Computed values

[WC] CaMg, slab cut parallel to the (11-20) plane, approximately 7 Å thick, {110} in cubic notation, with lanthanum replacing the outermost calcium: near-Fermi-level density of states (DOS, window half-width ≈ 0.2 eV) = 1.468 states/eV per atom
[PBEsol] Cs2NiO2 (space group I4/mmm), (110) surface, 9.2 Å film (remark: doubtful): electron work function = 3.35 eV
[PBEsol] K3NaCr2O8 (space group P-3m1), Sr substituting for K (14-fold site), 1 in 6: calculated maximum gap around the Fermi energy = 2.742 eV, calculated ε(lowest unoccupied) − ε(highest occupied) = 0.000 eV
[LDA] demicheleite-(I) (BiSI), substitutional Se on the I site, 1/8 substitution: calculated maximum gap around the Fermi energy = 1.160 eV, calculated ε(lowest unoccupied) − ε(highest occupied) = 0.124 eV [measured: undoped BiSI (Pnma): band gap = 1.51 eV (powder, diffuse reflectance)]
[PBE] hcp Cu (0001) surface, t_film = 6.2 Å (remark: doubtful: it includes the strain energy of another functional's geometry): surface energy γ = 1.32 J m-2 [measured: Cu (Fm-3m): mean surface energy = 1.65 J/m² (solid-vapour)]
[PET-OMat-S (machine-learned potential)] SnGe (space group C2/m): E_f = 0.15 eV atom⁻¹
[PBE] Mg3ZnO4 (space group R-3m), neutral vacancy on the Mg sublattice (site 1 of 2), 32-atom supercell, elemental reference states (remark: doubtful: it includes the strain energy of another functional's geometry): formation energy E_f = 7.80 eV
[PET-OMat-S (machine-learned potential)] FeSb (space group P63/mmc): E_f = 0.03 eV atom⁻¹ [measured: formation enthalpy = -10 kJ/mol (298 K)]